First-principles data

Q: What does optB88-vdW give for V₃PdHg₈ [P4/mmm] (remark: doubtful: the average over energy may be far from the value at the Fermi level itself, and can even change the other way)?
A: The electronic density of states near the Fermi level (within about 0.4 eV) is 0.716 states/eV per atom.

Task: estimate the GGA-PBEsol result for LaNaO₂ [R3̄m] (in the LaCuO₂ lattice) (remark: doubtful; without LO-TO splitting).
Answer: highest-frequency Γ mode without LO–TO splitting 703 cm⁻¹

Task: estimate the PET-MAD-S 1.6 (machine-learned potential) result for YSc₂GaN₄ [C2/m].
Answer: formation energy -1.57 eV atom⁻¹

Q: What does GGA-PBE give for ZrTiNb₂Si₄ [Pmm2]?
A: The formation energy is -0.45 eV atom⁻¹.

Q: What does PET-OMAD-S (machine-learned potential) give for B₅NP₂As₂ [R3m]?
A: The mean atomic volume is 11.3 Å3/atom.

Q: What does rev-vdW-DF2 give for a sheet of Ge₄SSeTe₂ (in-plane strain: +0.8%, biaxial)?
A: The valence band maximum below the vacuum level is 4.72 eV.

Task: estimate the GGA-PBEsol result for SnGe₂Si₃N₈ [Pm] ((001) in-plane biaxial strain of +1.2%).
Answer: length of lattice vector a 7.987 Å, unit-cell parameter b 3.084 Å, cell parameter along the c axis 7.955 Å, mass density 4.507 g cm⁻³, average nearest-neighbour interatomic distance 1.787 Å and d_min(Si–first shell) 1.742 Å

Task: estimate the GGA-PBE result for FeNiP [Pm] (+2% (010) biaxial strain, out-of-plane dimension fixed).
Answer: average nearest-neighbour interatomic distance 2.263 Å, d_min(Fe–first shell) 2.187 Å and longest center-to-vertex distance in the Fe coordination polyhedron 2.747 Å

Q: What does MACE-MPA-0 (machine-learned potential) give for CuSc2PbO6 [P-6m2]?
A: The mean atomic volume is 12.8 Å3/atom.

Task: estimate the HSE result for Sr₃ZrTiRuO₉ [P3m1] (uniaxially strained by -1.6% along [0001]) (remark: doubtful: the run may have ended in a false, metastable or unconverged electronic or spin state).
Answer: largest on-site spin moment 1.157 Bohr magnetons

Task: estimate the PBE+D3(BJ) result for PdTaNbS₆ [Cm] (uniaxially strained by +0.75% along [010]).
Answer: electronic density of states near the Fermi level (within about 0.2 eV) 0.155 states/eV per atom, strain energy Es 0.477 meV/atom and uniaxial stress (tension positive) 1.238 GPa

Task: estimate the GGA-PBEsol result for WTi₃Si₂V₂ [Pm].
Answer: theoretical electronic band gap 0.00 eV

Q: What does r2SCAN+rVV10 give for zinc tin nitride [P6̄m2]?
A: The electronic density of states near the Fermi level (within about 0.2 eV) is 0.239 states/eV per atom and the average band velocity magnitude at EF is 2.846 10⁵ m/s.

Q: What does EAM (force field) give for hcp Ru [P63/mmc] (-1.5% biaxial strain in the (10-10) plane)?
A: The mean atomic volume is 13.4 Å3/atom.
As measured, unstrained Ru (P63/mmc) has a volume of 13.57 Å³/atom (diffraction).

Task: estimate the GGA-PBE result for Ba₂HfZrTe₆ [P3̄m1] (external pressure of 1 GPa).
Answer: mean atomic volume 34.0 Å3/atom

Q: What does GGA-PBEsol give for rock-salt TiN [Fm-3m]?
A: The length of lattice vector a is 4.211 Å, the mass density is 5.506 g cm⁻³ and the average nearest-neighbour interatomic distance is 2.105 Å.
When TiN (Fm-3m) is measured, a = 4.246 Å (298 K, powder XRD) and the density is 5.4 g/cm³ (face-centred cubic, 298 K).